Calculations on FeYSi (P4/nmm, No. 129) (double counting: fixed, bands: r2scan, kelvin: 600) with r²SCAN+DMFT at 600 K with a fixed double counting, paramagnetic yield a paramagnetic DMFT band gap of 0.0 eV, a largest dynamically screened local magnetic moment along a single axis in the paramagnetic phase (DMFT) of 1.20 μB and a maximum DMFT instantaneous local moment √⟨m_z²⟩ of 2.07 μB.
With PBEsol+DMFT at 600 K with a fixed double counting, paramagnetic, we obtain for Fe4MoTa (F-43m, No. 216) (double counting: fixed, bands: pbesol, kelvin: 600) a paramagnetic DMFT band gap of 0.0 eV, a m*/m_DFT from DMFT of 2.02, a DMFT electronic specific heat coefficient per formula unit of 66.4 mJ/(mol K²), a largest dynamically screened local magnetic moment along a single axis in the paramagnetic phase (DMFT) of 0.87 μB and a maximum DMFT instantaneous local moment √⟨m_z²⟩ of 2.01 μB.
Calculations on MnVLaB6 (Imm2, No. 44) (double counting: fixed, bands: r2scan, kelvin: 600) with r²SCAN+DMFT at 600 K with a fixed double counting, paramagnetic yield a paramagnetic DMFT band gap of 0.0 eV and a maximum DMFT instantaneous local moment √⟨m_z²⟩ of 2.04 μB.
With PBEsol+DMFT at 600 K with U = 6.5 eV, paramagnetic, we obtain for ZnNiRuO4 (P4122) (u: 6.5, double counting: following, bands: pbesol, kelvin: 600) a paramagnetic DMFT band gap of 0.0 eV, a largest dynamically screened local magnetic moment along a single axis in the paramagnetic phase (DMFT) of 1.80 μB and a maximum DMFT instantaneous local moment √⟨m_z²⟩ of 2.02 μB.
Calculations on Bi12Rh3Fe (R-3, No. 148) (double counting: fixed, bands: r2scan, kelvin: 600) with r²SCAN+DMFT at 600 K with a fixed double counting, paramagnetic yield a paramagnetic DMFT band gap of 0.0 eV, a largest dynamically screened local magnetic moment along a single axis in the paramagnetic phase (DMFT) of 1.03 μB and a maximum DMFT instantaneous local moment √⟨m_z²⟩ of 1.87 μB.
With r²SCAN+DMFT at 600 K with a fixed double counting, paramagnetic, we obtain for PdMnNb6 (Pm-3, No. 200) (double counting: fixed, bands: r2scan, kelvin: 600) a paramagnetic DMFT band gap of 0.0 eV, a m*/m_DFT from DMFT of 1.20, a DMFT electronic specific heat coefficient per formula unit of 29.0 mJ/(mol K²), a largest dynamically screened local magnetic moment along a single axis in the paramagnetic phase (DMFT) of 0.90 μB and a maximum DMFT instantaneous local moment √⟨m_z²⟩ of 2.33 μB.
Calculations on MoTa3S8 (Cm, No. 8) with PBEsol+DMFT at 600 K with a fixed double counting, paramagnetic yield a paramagnetic DMFT band gap of 0.0 eV, a m*/m_DFT from DMFT of 1.00, a DMFT electronic specific heat coefficient per formula unit of 16.6 mJ/(mol K²), a maximum DMFT instantaneous local moment √⟨m_z²⟩ of 1.76 μB and a largest dynamically screened local magnetic moment along a single axis in the paramagnetic phase (DMFT) of 0.20 μB.
Calculations on TlRuV6 (Pm-3, No. 200) (double counting: fixed, bands: r2scan, kelvin: 600) with r²SCAN+DMFT at 600 K with a fixed double counting, paramagnetic yield a paramagnetic DMFT band gap of 0.0 eV, a m*/m_DFT from DMFT of 1.30, a DMFT electronic specific heat coefficient per formula unit of 23.4 mJ/(mol K²), a largest dynamically screened local magnetic moment along a single axis in the paramagnetic phase (DMFT) of 0.19 μB and a maximum DMFT instantaneous local moment √⟨m_z²⟩ of 1.86 μB.
Calculations on FeB4 (Pnnm, No. 58) with r²SCAN+DMFT at 600 K with a fixed double counting, paramagnetic yield a paramagnetic DMFT band gap of 0.0 eV, a m*/m_DFT from DMFT of 1.17, a maximum DMFT instantaneous local moment √⟨m_z²⟩ of 1.57 μB and a largest dynamically screened local magnetic moment along a single axis in the paramagnetic phase (DMFT) of 0.12 μB. As measured, it has a band gap of 0 eV (a metal, no gap).
Calculations on MoMn2GeC (Cmcm) (double counting: fixed, bands: r2scan, kelvin: 600) with r²SCAN+DMFT at 600 K with a fixed double counting, paramagnetic yield a paramagnetic DMFT band gap of 0.0 eV, a long-time μ_loc (DMFT) of 2.15 μB and an equal-time local moment from DMFT of 2.76 μB.
With PBEsol+DMFT at 600 K with a fixed double counting, paramagnetic, we obtain for Ni3Si (Pm-3m) a paramagnetic DMFT band gap of 0.0 eV, a m*/m_DFT from DMFT of 1.49, a DMFT electronic specific heat coefficient per formula unit of 7.2 mJ/(mol K²), a maximum DMFT instantaneous local moment √⟨m_z²⟩ of 1.00 μB and a largest dynamically screened local magnetic moment along a single axis in the paramagnetic phase (DMFT) of 0.08 μB. As measured, it has a band gap of 0 eV (metallic, no gap).
With r²SCAN+DMFT at 600 K with a fixed double counting, paramagnetic, we obtain for Be2MnNb (R-3m, No. 166) (double counting: fixed, bands: r2scan, kelvin: 600) a paramagnetic DMFT band gap of 0.0 eV, a largest dynamically screened local magnetic moment along a single axis in the paramagnetic phase (DMFT) of 0.80 μB and a maximum DMFT instantaneous local moment √⟨m_z²⟩ of 2.11 μB.